Calculated properties

Na2O2Pb (C2/c, No. 15), at the lattice parameters of Ag2PbO2 by DFT (PBE) => m_e* 0.53 m0
BaFPZn (P4/nmm, No. 129) by DFT (PBE) => m_e* 0.24 m0
B3Ga2N6Sc (P3m1, No. 156) by DFT (PBE) => m_e* 1.50 m0
GeO4Zr (P-4m2, No. 115) by TPSS => m_e* 0.27 m0
tetragonal O3SrTi (I4/mcm, No. 140), under biaxial strain of -1.2% in the (001) plane by mBJ => m_e* 0.86 m0 [lab value: unstrained O3SrTi (I4/mcm): electron mass 1.5 m_e (single crystal, quantum oscillations)]
AlN2Y (P3m1, No. 156) by DFT (PBE) => m_e* 0.33 m0
GeO12Si4Sn (C2, No. 5), under biaxial strain of +2% in the (001) plane by revPBE+D3 => m_e* 0.70 m0
InGaO3 (Cm), +0.8% uniaxial strain along [001] by r2SCAN meta-GGA => m_e* 0.21 m0
HfO8Ti3 (C2/m, No. 12) by DFT (PBE) (remark: doubtful) => m_e* 0.98 m0
Au3CsO2 (P-3m1, No. 164) by DFT (PBE) (remark: doubtful) => m_e* 1.95 m0
BaSrTe2O6 (Pm) by DFT-LDA => m_e* 1.46 m0
Al6GaP7 (R3m, No. 160) by DFT (PBEsol) => m_e* 0.33 m0
rutile O2Ti (P42/mnm, No. 136), shear strain of +3% between the [001] and [100] directions by DFT (PBE) (remark: doubtful) => m_e* 0.87 m0 [lab value: unstrained O2Ti (anatase, I41/amd): electron mass 1 m_e (approximate)]
SrCdF4 (P4/mmm) by DFT-LDA => m_e* 0.48 m0
AsGa3In2N4 (P1, No. 1), uniaxial strain ε = +2.4% along [001] by r2SCAN meta-GGA => m_e* 0.06 m0
Ge2O6TaY (Fm-3m, No. 225) by DFT (PBE) => m_e* 0.29 m0
beta-quartz O2Si by mBJ => m_e* 0.57 m0 [lab value: O2Si (amorphous): electron mass 0.5 m_e (film, tunnelling effective mass, thermally grown thin oxide, Fowler-Nordheim tunnelling)]
GeSi11 (Pmm2, No. 25), uniaxial strain ε = +3% along [010] by GFN1-xTB (tight binding) => m_e* 0.42 m0
InN2Sc (P4/mmm, No. 123) by r2SCAN meta-GGA => m_e* 0.12 m0
LaYGa2O6 (P4/mmm) by DFT (PBEsol) => m_e* 0.54 m0
Zn5S3SeTe (C2221) by vdW-DF-cx => m_e* 0.13 m0
AlO6Y3 (R3, No. 146), at the lattice parameters of In3AlO6 by DFT (PBE) (remark: doubtful) => m_e* 0.62 m0
AlGa3In2N6 (P3m1, No. 156), under biaxial strain of +1.6% in the (11-20) plane by DFT (PBE) (remark: doubtful: the gap is so narrow that the bands may be inverted) => m_e* 0.08 m0
LaLuMgO4 (I4mm, No. 107) by r²SCAN+rVV10 => m_e* 0.54 m0
Ga2PAs (Cm), -3% biaxial strain in the (100) plane, other dimensions held by DFT-LDA => m_e* 0.34 m0
MnCr2TiO6 (R3) by DFT (PBEsol) => m_e* 1.70 m0
Pb2ZrTiO6 (Imm2), +0.75% shear strain between [001] and [010] by DFT (PBEsol) => m_e* 0.90 m0
F6PtZn (R-3, No. 148) by DFT (PBEsol) => m_e* 2.71 m0
ZrSi5N8 (R-3m) by DFT (PBEsol) => m_e* 0.48 m0
CaMgCl4 (C2/m) by PBE+D3 => m_e* 0.45 m0
AgCl3Li2 (Immm, No. 71), under biaxial strain of +0.8% in the (100) plane by DFT (PBE) => m_e* 0.44 m0
MgPbSe2 (Cm, No. 8) by r²SCAN+rVV10 => m_e* 0.16 m0